Computed values

hybrid DFT (HSE06) predicts that NiTiTeO6 [P42nm, #102] has a maximum local magnetic moment of 1.72 Bohr magnetons, a spontaneous magnetization of 0.00 T and an E(lowest non-FM order) − E(FM) of -4 meV per magnetic atom.
r²SCAN+U+rVV10 gives a (111)-oriented surface of In2V2O7 [C2/m, #12] a surface energy of 1.17 J m-2.
DFT (r2SCAN) gives a neutral O vacancy in ZrTi2O6 [P-31m] (O-rich) a formation energy E_f of 5.95 eV.
DFT (r2SCAN) gives CaY15Pt16P16 [Fmm2, #42] a magnetization M of 0.00 μB/atom.
G₀W₀@r²SCAN (with r²SCAN's spin-orbit coupling added) gives Bi10Mo3O24 [C2, #5] a calculated G0W0+SOC direct band gap of 4.14 eV and a calculated difference between the direct and fundamental band gaps (G0W0+SOC) of 0.01 eV.
r²SCAN+rVV10 gives ZrNi3As2 [C2/m, #12] a magnetization M of 0.00 μB/atom.
a search for surface states (r²SCAN+rVV10) predicts that In2SiTe6 [C2/c, #15] (remark: may differ on a face or cut of like energy) has a calculated energy depth to which empty surface states extend into the bandgap of 0.00 eV, a calculated band gap narrowing due to occupied surface states of 0.00 eV and a calculated combined extension of occupied and unoccupied surface states into the gap of 0.00 eV.
DFT (r2SCAN) predicts that a (100)-oriented surface of CaY16Zn7S32 [P-43m, #215] (remark: may be polar) has a surface energy of 0.75 J m-2.
the study of doping limits (r²SCAN+rVV10, against HSE06's band edges) gives CaCd2Se2S [Cmc21, #36] a CBM energy minus n-type Fermi-level pinning energy of 0.09 eV.
DFT (r2SCAN) predicts that Pb3V2O8 [P21/c] has a ΔHf of -2.08 eV per atom. In the lab, it shows a formation enthalpy of -567.7 kcal/mol (powder, 298.15 K, from the elements, solution calorimetry).
DFT (r2SCAN) predicts that a (111)-oriented surface of Pd2ZrIn [Fm-3m, #225] has a work function φ of 4.55 eV.
hybrid DFT (HSE06) predicts that RbBiTe2 [R-3m, #166] has a calculated minimum vertical gap between the valence and conduction bands of 1.85 eV.
r²SCANh predicts that BaGaN [C2/m] has a maximum local magnetic moment of 0.22 Bohr magnetons and a spontaneous magnetization of 0.00 T.
r²SCAN+rVV10 gives Ag8Hg16In7RuSe32 [P1, #1] a ΔHf of -0.30 eV per atom.
r²SCAN+rVV10 gives SrCa2P2 [Pnma, #62] an atomic volume of 26.5 Å³ per atom.
r²SCAN+rVV10 predicts that ScRhGe [Pnma] has a ΔHf of -1.07 eV per atom.
r²SCAN+rVV10 gives the (01-15) surface of BaHf4Se8 [R-3m] a surface energy of 0.50 J m-2.
DFT (r2SCAN) predicts that LiEuAg2P2 [P-3m1] has a density of 6.59 g/cc, a signed distance to the hull of all other phases (positive above) of 16 meV/atom, a cohesive energy Ec of 3.37 eV per atom and a density of states at the Fermi level of 0.50 per eV per atom.
r²SCAN, from the Fermi surface gives Co4Ga3Ge [R3, #146] an average unscreened plasma frequency of 2.32 eV.
r²SCAN+rVV10 predicts that Ac4GeTe3 [Cmmm, #65] (wavelength: 633, thickness: 10) has a minimum plasma energy over polarizations of 3.14 eV, a principal plasma energy ratio ħω_p,mid/ħω_p,max of 0.98, a power reflection coefficient at 633 nm of 24 %, a −ε′/ε″ (633 nm) of 0.00, a lightness in CIE L*a*b* colour space of 54 and a redness (a*) of 5.
DFT (r2SCAN) predicts that RaLaAlO4 [P212121, #19] has a magnetization M of 0.00 μB/atom.
r²SCAN+rVV10 gives Li2CN2 [I4/mmm, #139] an atomic volume of 11.5 Å³ per atom. Measurements on it find a volume of 11.78 Å³/atom (diffraction).
HSE06 with independent particles predicts that GeS3 [P21/m, #11] (wavelength: 589) has an independent-particle optical dielectric constant from the HSE06 band structure of 9.79.
r²SCAN+U gives MnSnF4 [P-1, #2] a maximum local magnetic moment of 4.25 Bohr magnetons, a spontaneous magnetization of 0.00 T and an E(lowest non-FM order) − E(FM) of -10 meV per magnetic atom.
r²SCAN+rVV10 predicts that CuMnInSe3 [C2221, #20] has a bulk modulus B0 of 61 GPa.
r²SCAN+U+rVV10 predicts that a (130)-oriented surface of kagome-staircase Mn3V2O8 (remark: about 0.4 eV less on a face of like energy) has a depth of the conduction band minimum below the vacuum level in semilocal DFT of 4.70 eV and a semilocal ionisation potential IP = E_vac − EV of 6.65 eV.
r²SCAN+rVV10 gives In3Te2 [R-3m, #166] a density of 6.61 g/cc, a signed distance to the hull of all other phases (positive above) of 15 meV/atom, a cohesive energy Ec of 2.93 eV per atom and a density of states at the Fermi level of 0.33 per eV per atom.
r²SCAN+U predicts that the neutral molybdenum vacancy (VMo) in ZrMoO4 [I41/amd, #141] (Mo-rich chemical potentials) has a formation energy E_f of 6.52 eV.
the study of a defect (r²SCAN, against HSE06's band edges) gives the magnesium interstitial (Mg_i) in Ag6SiO4(SO4) [I41/amd, #141] an E_form (mid-gap Fermi level, growth conditions favoring the defect) of 2.33 eV and an interstitial E_f at EF = Eg/2 (elemental chemical potential) of -3.47 eV.
hybrid DFT (HSE06) gives Na2AlRhO4 [C2/m] a calculated VBM–CBM gap of 3.68 eV.
the study of doping limits (r²SCAN+rVV10, against HSE06's band edges) predicts that zinc-blende MgSe has a CBM energy minus n-type Fermi-level pinning energy of -0.70 eV, a p-type dopability limit above the valence band edge of 0.41 eV and a lower of the n-type and p-type doping limits of -0.70 eV.
DD-RSH-CAM with spin-orbit coupling predicts that alpha-Zn2V2O7 has a calculated VBM–CBM gap of 5.81 eV.